Simulation summary

compound  space group  case  theory  remark  result  lab value
cubic Pb₄C₃Ge  P-43m  uniaxially strained by -0.75% along [110]  PET-MAD-S 1.6 (machine-learned potential)  -  strain energy 0.314 meV per atom; uniaxial stress (tension positive) -0.651 GPa  -
tetragonal Li₂CdSiSe₄  I-4  -  PBE+D3(BJ)  -  theoretical E_gap 2.44 eV  -
CdI2  -  sheet  HSE06  -  theoretical lowest direct bandgap 3.739 eV  -
tetragonal TaRu  -  -  r2SCAN  -  volume per atom 15.7 Å^3/atom  volume = 15.79 Å³/atom (diffraction)
zinc-blende ScN  F-43m  -  MACE-MPA-0 (machine-learned potential)  -  formation enthalpy -1.66 eV atom⁻¹  ScN (cubic, Fm-3m): formation enthalpy = -313.8 kJ/mol (298 K)
trigonal Sc₂Ge₂Te₅  P-3m1  -  PBE  doubtful: it includes the strain energy of another functional's geometry  formation enthalpy -0.67 eV atom⁻¹  -
SnZnO2  Cm  -  LDA  -  formation enthalpy -1.44 eV atom⁻¹  -
hexagonal Co₂Au  P6₃/mmc  at 6 GPa  PBEsol  -  lattice parameter along the a axis 4.172 Å; unit-cell parameter c 5.021 Å; calculated density 13.81 g/cc; mean distance to the closest neighbouring atom 2.443 Å  -
rhombohedral Cd₂In₃GaO₈  R-3m  biaxially strained by -0.8% in the (0001) plane  PBE  -  lattice parameter along the a axis 6.473 Å; unit-cell parameter c 15.75 Å; calculated density 6.686 g/cc; mean distance to the closest neighbouring atom 2.118 Å; minimum first-shell coordination distance d_min of O 2.064 Å; largest O–ligand distance in the first coordination shell 2.217 Å  -
w-boron nitride  -  +3.38% shear, axes [1-100] and [11-20]  PBEsol  -  strain energy 8.496 meV per atom; shear stress component 13.67 GPa  -
InAlP2  P3m1  -  PBE  -  C33 146.3 GPa; C44 30.64 GPa; ν_VRH 0.274; Vickers hardness (empirical model) 5.605 GPa; longitudinal sound velocity vl (polycrystalline) 5.755 km s⁻¹; polycrystalline shear wave velocity 3.211 km s⁻¹  -
Fe2S3  R-3c  +3% uniaxial strain along [0001], other dimensions held  PET-MAD-S 1.6 (machine-learned potential)  -  strain energy 5.331 meV per atom; uniaxial stress (tension positive) 4.173 GPa  -
trigonal Pb₂SeTe  P3m1  -  AM05  -  volume per atom 40.1 Å^3/atom  -
monoclinic CaSn₂CdO₄  Pm  -  PBE  -  hole eff. mass (directional harmonic avg.) 1.295 m_0  -
trigonal In₄Se₃S  P3m1  -  PET-OMat-S+D3(BJ) (machine-learned potential)  -  shear modulus (VRH average) 12.93 GPa; modulus of elasticity (Hill average) 33.44 GPa; C11 60.04 GPa; C12 20.18 GPa; C13 12.70 GPa; C33 38.81 GPa  -
B2 TiRu  Pm-3m  -  PBE  -  volume per atom 14.6 Å^3/atom  volume = 14.42 Å³/atom (diffraction)